Benchmark for K3Ag2Zr4F23 (P21/c)

Volume
- calculated, r2SCAN: 13.91 Å³/atom
- lab: 13.86 Å³/atom (diffraction)